Calculated properties

| Compound | Symmetry | Case | measured | Theory | Volume [Å³ per atom] |
|---|---|---|---|---|---|
| TiSiC2 | #156 | - | - | GGA-PBEsol | 11.6 |
| Pt | Im-3m | - | Pt (Fm-3m): volume 15.08 Å³/atom (diffraction) | GFN1-xTB (tight binding) | 17.2 |
| Cs3HBr2 | #187 | - | - | r²SCAN | 43.9 |
| GeSnO3 | #221 | - | - | GGA-PBEsol | 12.8 |
| ordered CdSe0.75Te0.25 | #156 | +3% axial strain in the [0001] direction | - | GGA-PBEsol | 29.9 |
| AlVAs2Br2 | #119 | - | - | MACE-MPA-0 (machine-learned potential) | 23.0 |
| Ta3Nb5C8 | P3m1 | - | - | GGA-PBEsol | 11.3 |
| ordered HgS0.5Te0.5 | #123 | - | - | LDA | 23.4 |
| GaAs | - | - | volume 22.59 Å³/atom (diffraction) | GGA-PBEsol | 22.7 |
| wurtzite InSb | - | (0001) biaxial strain, ε = +1% | unstrained InSb (F-43m): volume 34.12 Å³/atom (diffraction) | LDA | 34.2 |
| BaNCSCl | #11 | +3% axial strain in the [010] direction | unstrained BaNCSCl (P21/m): volume 23.32 Å³/atom (diffraction) | GGA-PBE | 24.4 |
| BiIn3O6 | #146 | +2% axial strain in the [11-20] direction | - | PET-OMAD-S (machine-learned potential) | 13.6 |
| Ni4SiGe3 | P21/m | - | - | PET-OMat-S (machine-learned potential) | 13.3 |
| LiNbBr6 | #148 | - | - | PW91 | 30.2 |
| defect chalcopyrite CdGa2Se4 | #82 | - | volume 25.28 Å³/atom (diffraction) | GGA-PBEsol | 25.3 |
| TaMo3 | Pmma | - | - | SevenNet-l3i5 (machine-learned potential) | 16.4 |
| alpha-Ti3AlC2 | - | - | - | GGA-PBE | 12.8 |
| In3AlN2P2 | #156 | - | - | MACE-MPA-0 (machine-learned potential) | 19.3 |
| PtPdSi2 | Pmn21 | -1% uniaxial strain along [100] | - | LDA | 14.5 |
| ordered In0.5Al0.5Sb | #31 | (100) biaxial strain, ε = -0.75% | - | GGA-PBEsol | 31.5 |
| NbPSe | #71 | +1% axial strain in the [010] direction | unstrained NbPSe (Immm): volume 17.15 Å³/atom (diffraction) | PET-MAD-S 1.6 (machine-learned potential) | 17.4 |
| Ge3Si5 | Amm2 | -2.4% uniaxial strain along [010] | - | Tersoff (force field) | 20.7 |
| NbWCN | #156 | (0001) biaxial strain, ε = +0.75% | - | GGA-PBE | 10.9 |
| BaSc2Si2O8 | #147 | - | - | GGA-PBEsol | 16.4 |